First-principles data

## TiSnPtS6 [#146]
r²SCAN+D3(BJ) results
lattice parameter a: 6.125 angstrom
unit cell dimension c: 17.27 angstrom
ρ_calc: 4.918 g/cm^3
average nearest-neighbour interatomic distance: 2.411 angstrom
shortest bond length from S to its first coordination sphere: 2.391 angstrom
maximum first-shell S–neighbour separation r_max: 2.580 angstrom

## Sn2Cd2ZnTe5 [#160]
r²SCAN results
mean atomic volume: 37.7 Å^3/atom

## ordered TiTa0.5Nb0.5Ru2 [#123]
HSEsol+SOC results
electronic DOS in a window of about ±0.2 eV centered on the Fermi energy: 0.442 states/eV per atom

## HfPd2Au [#69]
r²SCAN results
electronic DOS in a window of about ±0.4 eV centered on the Fermi energy: 0.288 states/eV per atom

## Mg3CdS4 [Cmmm]
GGA-PBEsol results
E_form: -1.24 eV per atom

## ordered TiSe0.5S0.5 [#74]
GGA-PBEsol results
ρ_calc: 5.162 g/cm^3
average nearest-neighbour interatomic distance: 2.479 angstrom
lattice parameter a: 4.670 angstrom
length of lattice vector b: 4.685 angstrom
unit cell dimension c: 12.16 angstrom
Ti-site bond length averaged over the 10 nearest neighbours: 2.751 angstrom

## ordered Hf0.5Zr0.5S2 [#164], superlattice with 1/1 periodicity
vdW-DF3-opt2 results
mean atomic volume: 22.1 Å^3/atom

## Mg2Bi3As [C2]
DFT-LDA results
E_form: -0.12 eV per atom

## Sc2Ni2Si [#71], biaxially strained by -0.75% in the (001) plane
DFT-LDA results
mean atomic volume: 14.4 Å^3/atom

## BaSe [R3m]
r²SCAN results
mean atomic volume: 36.6 Å^3/atom
experimental value: BaSe (Fm-3m): volume = 35.94 Å³/atom (diffraction)

## ordered Cd0.8Zn0.2S0.8Se0.2 [#160]
LAK results
remark: doubtful: it includes the strain energy of another functional's geometry
E_form: -0.93 eV per atom

## ordered HgS0.5Se0.25Te0.25 [#82]
GGA-PBEsol results
remark: metallic, and in good metals electrons carry most of the heat; the lattice part leaves out scattering by electrons, so may be too high
lowest zone-centre optic mode frequency (negative when imaginary): 20.41 cm⁻¹
κl,avg (300 K): 0.705 W m⁻¹ K⁻¹
300 K lattice thermal conductivity (LTC) transverse to the c axis: 0.735 W m⁻¹ K⁻¹
lattice thermal conductivity in the c direction at 300 K: 0.644 W m⁻¹ K⁻¹
mean phonon thermal conductivity κph at 300 K, excluding phonon-isotope scattering: 0.705 W m⁻¹ K⁻¹

## HfTaW4C4 [#10]
GGA-PBEsol results
ρ_calc: 15.90 g/cm^3
average nearest-neighbour interatomic distance: 2.137 angstrom
lattice parameter a: 5.293 angstrom
length of lattice vector b: 3.050 angstrom
unit cell dimension c: 7.607 angstrom
conventional unit cell angle β: 103.6 deg

## Ca2AlO4 [#139]
HSE results
calculated bandgap energy: 0.00 eV

## Hf2RhAu3 [#99], -1% axial strain in the [110] direction
GGA-PBEsol results
lowest zone-centre optic mode frequency (negative when imaginary): 70.32 cm⁻¹

## Sc3AsS2Se4 [#8]
HSE06+D3(BJ) results
E_form: -1.61 eV per atom

## α-silver gallium oxide, at 5 GPa
r²SCAN results
dilatation ΔV/V: -2.917 %

## ordered MgAl0.5Ga1.5O4 [#166]
GGA-PBEsol results
Debye temperature (elastic): 635.0 K

## GdIr2Ga2 [#139], -1% axial strain in the [001] direction
PBEsol+SOC results
magnetic moment per atom: 1.41 Bohr magnetons per atom

## Ca3NSb [#221]
GLLB-SC results
calculated bandgap energy: 1.62 eV

## FePtNi [#107], biaxially strained by +1.6% in the (110) plane
PBEsol+DMFT results
maximum dynamically screened moment of a d shell in the paramagnetic state: 2.609 μB
largest instantaneous d-electron local moment: 2.826 μB

## Nb3Al5 [#47]
MACE-MPA-0 (machine-learned potential) results
lowest zone-centre optic mode frequency (negative when imaginary): 131.8 cm⁻¹

## MgPt2Al [#139], in the unit cell of MgPt2In
r²SCAN results
lowest zone-centre optic mode frequency (negative when imaginary): 43.33 cm⁻¹

## La2AgIn3 [#156], at 1.5 GPa
HISS results
mean atomic volume: 27.1 Å^3/atom

## ordered Hf0.5Zr0.5Ni2B2 [#65], shear strain of +3.6% between the [001] and [010] directions
GAM results
electronic DOS in a window of about ±0.2 eV centered on the Fermi energy: 0.535 states/eV per atom
E(ε) − E(0): 8.937 meV per atom
shear stress τ: 8.037 GPa

## BaCa8As2P4 [#1]
GGA-PBEsol results
static k value: 16.7

## BaMgS2O8 [#148]
SCAN+rVV10 results
mean atomic volume: 12.3 Å^3/atom

## Hf3SnS8 [#3]
GGA-PBEsol results
mean atomic volume: 21.5 Å^3/atom

## In3GaSe2S2 [Cm], at 6 GPa
B1WC results
calculated direct gap Eg,dir: 1.587 eV

## RbTlCuAuI4 [C2]
TASK results
average electron effective mass: 2.50 m0

## RbCuTe [P63/mmc], on the lattice of KCuTe
LDA (VWN) results
calculated direct gap Eg,dir: 0.635 eV

## TiVMoSnS8 [P2/m]
r²SCAN+D3(BJ) results
remark: doubtful: the cell and its end members may not have kept one structure
mixing energy relative to TiV2SnS8 and TiMo2SnS8 in the P2/m structure: 2.872 meV per atom